formula, space group, experiment, method, result
orthorhombic CsTiF5, #71, -, r2SCAN meta-GGA, volume 21.9 Å³ per atom
monoclinic CdPt(PO4)2, #12, -, HSE06 hybrid DFT, theoretical band gap 3.29 eV
Cu2Sn3, P63/mmc, -, r2SCAN meta-GGA, states at the Fermi level per eV per atom of its element (Cu 3d) 0.12; states at the Fermi level per eV per atom of its element (Sn 5s) 0.11; states at the Fermi level per eV per atom of its element (Sn 5p) 0.40
rhombohedral FrAgF6, #166, -, r2SCAN meta-GGA, mean Bader basin volume (Fr) 38.9 Å³; mean Bader basin volume (Ag) 9.7 Å³; mean Bader basin volume (F) 17.0 Å³
monoclinic Y2AgZn2, #12, -, r2SCAN meta-GGA, "electrons per atom (filled shells, Y 4d) 2.3; band centre from the Fermi level (filled shells, Y 4d) -1.65 eV; electrons per atom (filled shells, Ag 4d) 9.8; band centre from the Fermi level (filled shells, Ag 4d) -5.34 eV; electrons per atom (filled shells, Zn 3d) 9.9; band centre from the Fermi level (filled shells, Zn 3d) -7.31 eV"
tetragonal Cs2PaOI5, #107, -, HSE06 hybrid DFT, theoretical least direct gap 3.37 eV; theoretical band gap with spin-orbit coupling 2.94 eV; theoretical least direct gap with spin-orbit coupling 3.00 eV
orthorhombic C12H14O6, #20, -, r2SCAN+rVV10, mean Bader charge (C) 0.44 e; mean Bader charge (H) 0.14 e; mean Bader charge (O) -1.21 e
tetragonal CeAgAsO, #129, -, r2SCAN meta-GGA, absorption of a small sphere in water (400 to 700 nm) 23 μm²/μm³; absorption of a small sphere in water (700 to 1350 nm) 5.8 μm²/μm³
tetragonal SrPd3Ga4, #123, -, r2SCAN meta-GGA, colour CIELAB (L*) 89; colour CIELAB (a*) -3; colour CIELAB (b*) 7; colour CIELAB (C*) 8
Mo5Pt4, I4/mmm, -, r2SCAN meta-GGA, plasma frequency 4.19 eV; rms Fermi velocity 3.63 ×10⁵ m/s; resistivity times mean free path 11.4 ×10⁻¹⁶ Ω m²; lowest plasma frequency 4.12 eV; highest plasma frequency 4.33 eV; resistivity times mean free path along best axis 10.5 ×10⁻¹⁶ Ω m²
BiIn2GaS6, P21/m, -, r2SCAN+rVV10, electron mass (along b) 0.33 m_e; electron mass (at 3° from a) 0.56 m_e; electron mass (at 3° from the normal to the ab plane) 0.86 m_e
orthorhombic Ca2ZnAl, #38, -, r2SCAN meta-GGA, states at the Fermi level 0.58 per eV per atom
monoclinic AgRhF4, #15, -, r2SCAN meta-GGA, mean Bader basin volume (Ag) 20.1 Å³; mean Bader basin volume (Rh) 12.2 Å³; mean Bader basin volume (F) 13.0 Å³
monoclinic Ba2LaIrO6, #12, -, r2SCAN meta-GGA, nearest neighbours (Ir–O) 1.96 Å; nearest neighbours (La–O) 2.34 Å; nearest neighbours (Ba–O) 2.80 Å
monoclinic Rb6BrCl2F3, #12, -, r2SCAN+rVV10, electron mass (at 18° from [10−1]) 0.43 m_e; electron mass (at 23° from [101]) 0.45 m_e; electron mass (along b) 0.46 m_e
HfTiBi4, I422, -, r2SCAN+rVV10, "electrons per atom (filled shells, Bi 6p) 3.3; band centre from the Fermi level (filled shells, Bi 6p) -3.13 eV"
orthorhombic FrSiH3, #62, -, r2SCAN meta-GGA, "electrons per atom (filled shells, Si 3p) 2.9; band centre from the valence band top (filled shells, Si 3p) -2.41 eV; electrons per atom (filled shells, H 1s) 1.2; band centre from the valence band top (filled shells, H 1s) -4.72 eV"
triclinic C18H14N2O3, #2, -, r2SCAN+rVV10, theoretical least direct gap 2.71 eV
NaGeWO5, C2/c, -, r2SCAN+U shifted to the HSE06 gap, refractive index at 589 nm (along c) 1.52; refractive index at 589 nm (perpendicular to the bc plane) 2.14; refractive index at 589 nm (along b) 2.18
orthorhombic YPtSi2, #71, -, r2SCAN meta-GGA, volume 18.0 Å³ per atom
orthorhombic Mg2MnNi2, #71, -, r2SCAN meta-GGA, quadrupole coupling size (Mn) 58.1 MHz; highest NQR line (Mn) 16.2 MHz; field gradient Vzz (Ni) 2.33 ×10²¹ V/m²; field gradient's asymmetry (Ni) 0.98; quadrupole coupling size (Ni) 9.13 MHz; highest NQR line (Ni) 5.24 MHz
ZnN2F2, P-3m1, -, r2SCAN+rVV10, shear modulus 9.8 GPa; Young's modulus 26.5 GPa; Poisson ratio 0.35; density 3.21 g/cm³; hydrostatic bulk modulus 21.1 GPa; universal anisotropy index 16
triclinic Cu2V3Sb(PO4)6, #1, -, r2SCAN+U, net magnetic moment 0.11 μB per atom
rhombohedral rubidium iodate, #160, band gap = 4.0 eV (powder), HSE06 hybrid DFT, theoretical least direct gap 3.97 eV; theoretical band gap with spin-orbit coupling 3.74 eV; theoretical least direct gap with spin-orbit coupling 3.74 eV
monoclinic La6Sb2As3Te, #12, -, r2SCAN+rVV10, states at the Fermi level per eV per atom of its element (Te 5s) 0.001; states at the Fermi level per eV per atom of its element (Te 5p) 0.042
triclinic Ni8SnAs2, #2, -, r2SCAN meta-GGA, resistivity times mean free path along worst axis 23.3 ×10⁻¹⁶ Ω m²
monoclinic Na3Sr2NpO6, #12, -, r2SCAN meta-GGA, mean electron effective mass 17.00 electron masses
Mn4Pd5Ag, Pmmm, -, r2SCAN meta-GGA, elastic constant (C44) 96.4 GPa; elastic constant (C55) 57.0 GPa; elastic constant (C66) 95.5 GPa
trigonal CsMn2SnBr8, #147, -, r2SCAN+U+rVV10 shifted to the HSE06 gap, refractive index at long wavelengths 2.08; electronic permittivity 4.31; refractive index at 589 nm 2.05; birefringence at long wavelengths 0.062; birefringence at 589 nm 0.480; onset of direct absorption at 1 per μm 1.46 eV
La2InSn, Imma, -, r2SCAN meta-GGA, states at Fermi level with spin-orbit coupling 0.59 per eV per atom
hexagonal YFeNi4, #187, -, r2SCAN meta-GGA, permittivity at 633 nm (ε1) -6.6; permittivity at 633 nm (ε2) 24
V2IrPd, P4/mmm, -, r2SCAN meta-GGA, volume 13.8 Å³ per atom